{"compound": "tetragonal ScHfZr₂N", "space_group": "P4/mmm", "method": "PBEsol", "volume [Å³/atom]": 18.2}
{"compound": "hexagonal TiRhSi", "space_group": "P6₃/mmc", "method": "r2SCAN", "phonon-limited resistivity at 300 K [μΩ cm]": 26.6}
{"compound": "tetragonal Cs₂Rb₂OBr₂", "space_group": "I4/mmm", "method": "SevenNet-0 (machine-learned potential)", "elastic constant C44 [GPa]": 0.33, "Poisson's ratio (Hill average)": 0.402}
{"compound": "tetragonal Ti₄Ag₃Hg", "space_group": "I4/mmm", "method": "BEEF-vdW", "formation energy [eV/atom]": 0.16}
{"compound": "tetragonal LaGaO₂S", "space_group": "P4mm", "method": "HSE06+D3", "computed band gap [eV]": 2.63}
{"compound": "B1 indium phosphide", "measured": "InP (F-43m): volume = 25.03 Å³/atom (diffraction)", "method": "HSE06", "volume [Å³/atom]": 20.6}
{"compound": "trigonal GaB₂P₃", "space_group": "P3m1", "system": "under biaxial strain of +0.8% in the (0001) plane", "method": "r2SCAN", "energy relative to the unstrained cell [meV/atom]": 1.647, "mean in-plane stress, positive in tension [GPa]": 2.365}
{"compound": "Hf2GaC", "space_group": "R-3m", "method": "r2SCAN", "volume [Å³/atom]": 16.1}